Computed values

crystal  space group  case  method  remark  result  experimental value
alpha-tantalum hemicarbide  P-3m1, #164  -  rev-vdW-DF2  -  D(E) averaged from about 0.4 eV below to about 0.4 eV above E<sub>F</sub> 0.277 states/eV per atom; Voigt–Reuss–Hill shear modulus 146.9 GPa; Hill-averaged Young's modulus 371.9 GPa; C<sub>11</sub> 481.5 GPa; C<sub>12</sub> 164.4 GPa; C<sub>13</sub> 145.3 GPa  -
MgGeAs2  I-42d  -  HSE  -  electron effective mass 0.10 mₑ  -
hexagonal scandium bismuthide  P6<sub>3</sub>/mmc, #194  -  HSE  -  D(E) averaged from about 0.4 eV below to about 0.4 eV above E<sub>F</sub> 0.155 states/eV per atom  -
tetragonal Ti<sub>2</sub>CuAl<sub>2</sub>  I4mm, #107  -  GGA-PBEsol  -  V/N 14.7 Å3/atom  -
orthorhombic ordered AlSe<sub>0.5</sub>S<sub>0.5</sub>  Cmmm, #65  superlattice, 1/1 stacking  HSE  -  formation energy -0.70 eV per atom  -
orthorhombic Mn<sub>2</sub>CoNiSi<sub>2</sub>  Pmc2<sub>1</sub>, #26  superlattice, 1/1 stacking  PET-OMat-S (machine-learned potential)  -  V/N 12.0 Å3/atom  -
rhombohedral niobium disulfide  R-3m, #166  -  RPA@r2SCAN  -  formation energy -1.18 eV per atom  NbS2 (phase not stated): formation enthalpy = -356 kJ/mol (298.15 K)
orthorhombic ordered Sr<sub>0.5</sub>Ca<sub>0.5</sub>GeO<sub>3</sub>  Pmma, #51  superlattice, 2/2 stacking  MACE-MPA-0 (machine-learned potential)  -  B<sub>0</sub> 160 GPa  -
hexagonal MnMoIr<sub>6</sub>  P-6m2, #187  superlattice, 1/1 stacking  GGA-PBEsol  -  V/N 13.9 Å3/atom  -
trigonal ordered Ba<sub>0.5</sub>Ca<sub>0.5</sub>HgGe  P-3m1, #164  superlattice, 1/1 stacking  LDA  doubtful: it includes the strain energy of another functional's geometry  formation energy -0.70 eV per atom  -
Sc2BiSb  P3m1  4 + 4 superlattice  r²SCAN  -  formation energy -1.00 eV per atom  -
V3Mo3Si2  R-3  2 + 2 superlattice  r²SCAN  -  V/N 13.6 Å3/atom  -
orthorhombic IrGe  Pnma, #62  -  r²SCAN  -  V/N 15.6 Å3/atom  volume = 15.37 Å³/atom (diffraction)
tetragonal germanium disulfide  I-42d, #122  -  HSE  -  theoretical band gap 3.84 eV  GeS2 (amorphous): optical gap = 3.07 eV (298 K, Tauc gap)
Rb2ZrBr6  Fm-3m  -  GGA-PBEsol  doubtful  electron effective mass 1.37 mₑ  -
rhombohedral VCo<sub>2</sub>Si<sub>3</sub>  R3m, #160  -  GGA-PBEsol  -  formation energy -0.55 eV per atom  -
HfBiTe  -  sheet, bilayer, parallel stacking, Te over Hf  HSE06+D3(BJ)  -  D(E) averaged from about 0.2 eV below to about 0.2 eV above E<sub>F</sub> 0.357 states/eV per atom  -
orthorhombic ordered HfI<sub>2.5</sub>Br<sub>0.5</sub>  Amm2, #38  -  LDA  doubtful: it includes the strain energy of another functional's geometry  formation energy -1.45 eV per atom  -
hexagonal TiPtIn  P6<sub>3</sub>/mmc, #194  -  r²SCAN  -  V/N 17.4 Å3/atom  -
tetragonal Fe<sub>2</sub>RbSe<sub>2</sub>  I4/mmm, #139  -  SOGGA  -  magnetic moment 1.16 μB per atom  -
orthorhombic Cr<sub>4</sub>CoNiB<sub>4</sub>  Pmmn, #59  superlattice, 2/2 stacking  r²SCAN  -  mean bond length at the Ni site for 4-fold coordination 2.002 angstrom  -
tetragonal Zr<sub>2</sub>TaSb  P4/mmm, #123  -  r²SCAN  -  unit-cell edge length a 3.651 angstrom; unit-cell parameter c 6.319 angstrom; density 9.563 g/cm3; mean NN distance 3.025 angstrom; mean bond length at the Sb site for 10-fold coordination 3.056 angstrom  -
tetragonal Nb<sub>2</sub>Fe  I4/mmm, #139  -  HSE  doubtful: it includes the strain energy of another functional's geometry  formation energy 0.14 eV per atom  -
VRh  P4/mmm  -  RPA@PBEsol  doubtful: it includes the strain energy of another functional's geometry  formation energy -0.39 eV per atom  -
hexagonal Y<sub>2</sub>N  P6<sub>3</sub>mc, #186  -  LAK  doubtful: it includes the strain energy of another functional's geometry  formation energy -1.16 eV per atom  -
tetragonal RhCu<sub>4</sub>  I4/m, #87  -  BEEF-vdW  -  V/N 12.8 Å3/atom  -
tetragonal ordered Zr<sub>0.5</sub>Ti<sub>0.5</sub>Al<sub>3</sub>  I4mm, #107  superlattice, 1/1 stacking  EAM (force field)  -  V/N 17.6 Å3/atom  -
trigonal Na<sub>2</sub>SrSeS  P3m1, #156  superlattice, 3/3 stacking  r²SCAN  -  V/N 26.1 Å3/atom  -
trigonal ordered ZrTaSe<sub>0.5</sub>S<sub>0.5</sub>Te<sub>3</sub>  P3m1, #156  superlattice, 1/1 stacking  r2SCAN+D3(BJ)  -  D(E) averaged from about 0.4 eV below to about 0.4 eV above E<sub>F</sub> 0.417 states/eV per atom  -
tetragonal Zr<sub>4</sub>TaWAu<sub>2</sub>  P4/mmm, #123  superlattice, 1/1 stacking  SevenNet-l3i5 (machine-learned potential)  -  formation energy -0.23 eV per atom  -
monoclinic Cr<sub>2</sub>TiSe<sub>4</sub>  C2/m, #12  -  PBEsol+DMFT  -  theoretical band gap 0.00 eV  -
tetragonal ordered TaMo<sub>0.5</sub>W<sub>0.5</sub>N  P4mm, #99  superlattice, 1/1 stacking  mBEEF  -  theoretical band gap 0.00 eV  -